zircon-type LuVO4: theory against experiment

Volume: experiment: 12.80 Å³/atom (298 K, diffraction) | calculated: PET-MAD-S 1.6 (machine-learned potential) 12.74 Å³/atom; rVV10 13.19 Å³/atom; DFT-LDA 12.2 Å³/atom; vdW-DF-cx 12.75 Å³/atom; BLYP 13.46 Å³/atom; PBEsol+U 12.77 Å³/atom; r2SCAN+D4 12.66 Å³/atom; WC 12.7 Å³/atom; vdW-DF3-opt2 12.83 Å³/atom; GGA-PBE 13.11 Å³/atom; r2SCAN0 12.6 Å³/atom; HSE 12.81 Å³/atom; RPBE 13.52 Å³/atom; PBE0 12.8 Å³/atom
Lattice thermal conductivity at 300 K: experiment: 7.96 W/(m K) (thermal conductivity, zircon type, along a); 9.77 W/(m K) (thermal conductivity, zircon type, along c) | calculated: Boltzmann equation in r2SCAN+U 6.8 W/(m K); Boltzmann equation in r2SCAN 6.84 W/(m K); Boltzmann equation in PET-MAD, on a structure that the potential relaxed and DFT didn't, by the Boltzmann equation in a learned potential 6.58 W/(m K); Boltzmann equation in the hybrid HSE06, by the Boltzmann equation in HSE06 6.44 W/(m K); GGA-PBEsol 6.468 W/(m K); PET-OMAD-S (machine-learned potential) 3.146 W/(m K); PET-MAD-S 1.6+D3(BJ) (machine-learned potential) 6.744 W/(m K); Boltzmann equation in PBEsol 6.13 W/(m K); r²SCAN 7.163 W/(m K); Boltzmann equation in the hybrid HSE06 6.44 W/(m K)
Thermal expansion at 300 K: experiment: 6.34 10⁻⁶/K (zircon, 298 to 1273 K, average over axes, high-temperature XRD) | calculated: PET-OMAD-S (machine-learned potential) 0.703 10⁻⁶/K; r2SCAN, quasi-harmonic to first order 3.8 10⁻⁶/K; GGA-PBEsol 3.861 10⁻⁶/K; r²SCAN 3.9 10⁻⁶/K
Highest zone-center phonon (calculated without LO-TO splitting): experiment: 901 cm⁻¹ (Raman); 899 cm⁻¹ (Raman); 900 cm⁻¹ (single crystal, polarized micro-Raman spectroscopy) | calculated: AM05 902 cm⁻¹; HSE 945 cm⁻¹; optB88-vdW 890 cm⁻¹; PET-OMat, harmonic, on a structure that the potential relaxed and DFT didn't 879 cm⁻¹; GGA-PBEsol 905.6 cm⁻¹; revPBE+D3 898 cm⁻¹; DFT-LDA 929 cm⁻¹; r²SCAN 922.5 cm⁻¹; PBE0 947 cm⁻¹; vdW-DF2 857 cm⁻¹; BEEF-vdW 871 cm⁻¹; GGA-PBE 883 cm⁻¹; r2SCANh 942 cm⁻¹; optB86b-vdW 900 cm⁻¹
Band gap: experiment: 3.8 eV (single crystal); 3.76 eV (optical gap, at an unstated temperature, by optical absorption, on a single crystal); 3.87 eV (luminescence excitation spectra) | calculated: GGA-PBE 2.90 eV; r²SCAN 3.32 eV; PBE0 5.15 eV; GW (G0W0@r2SCAN) 5.12 eV; HISS, on the r2SCAN structure 5.18 eV; r2SCANh, on the r2SCAN structure 4.19 eV; HSE06+D3 4.61 eV; vdW-DF3-opt2 2.87 eV; TASK, on the r2SCAN structure 3.80 eV; rVV10 2.78 eV; HSE 4.48 eV; PBEsol with ACBN0's U's, on the r2SCAN structure 3.85 eV; G0W0@r2SCAN, by G0W0, as the ionisation rates use it 5.28 eV; GGA-PBEsol 2.88 eV
Lattice constant c: experiment: 6.229 Å (single crystal, 296 K, single-crystal XRD); 6.231 Å (zircon); 6.231 Å (298 K, diffraction); 6.232 Å (zircon type) | calculated: PBE+U 6.267 Å; HSEsol 6.157 Å; PBE0 6.209 Å; SCAN 6.192 Å; GGA-PBEsol 6.18 Å; BEEF-vdW 6.298 Å; r2SCAN+rVV10 6.203 Å; RPBE 6.31 Å; HSE 6.21 Å; r²SCAN 6.215 Å; GGA-PBE 6.257 Å; optB86b-vdW 6.225 Å; DFT-LDA 6.114 Å; optB88-vdW 6.252 Å
Pressure slope of the gap: experiment: 18.9 meV/GPa (by optical absorption, on a single crystal) | calculated: r²SCAN 7.1 meV/GPa
Density: experiment: 6.266 g/cm³ (zircon-type, single crystal, 296 K, X-ray density, single-crystal X-ray diffraction) | calculated: HSEsol 6.43 g/cm³; HSE06+D3 6.4 g/cm³; r2SCAN+U 6.29 g/cm³; GGA-PBE 6.119 g/cm³; GGA-PBEsol 6.32 g/cm³; r2SCAN+rVV10 6.35 g/cm³; r²SCAN 6.29 g/cm³; r2SCAN+D4 6.34 g/cm³; HSE 6.26 g/cm³; r2SCANh 6.32 g/cm³
Bulk modulus: experiment: 147 GPa (powder, high-pressure X-ray diffraction in methanol-ethanol) | calculated: PET-OMAD-S (machine-learned potential) 111.4 GPa; r²SCAN 151 GPa; r2SCAN+U 151 GPa; GGA-PBEsol 147.2 GPa; r2SCAN+D4 153 GPa; PET-MAD-S 1.6+D3(BJ) (machine-learned potential) 141.1 GPa; HSE 146.1 GPa; r2SCAN+rVV10 156 GPa
Lattice constant a: experiment: 7 Å (ZrSiO4 type); 7.024 Å (zircon type) | calculated: GGA-PBEsol 7.017 Å; vdW-DF2 7.165 Å; PBE0 7.035 Å; optB86b-vdW 7.038 Å; HSEsol 6.974 Å; r²SCAN 7.016 Å; HSE 7.036 Å; HSE06+D3 6.98 Å; DFT-LDA 6.929 Å; GGA-PBE 7.093 Å; SCAN 7.006 Å; RPBE 7.17 Å; BLYP 7.148 Å; optB88-vdW 7.056 Å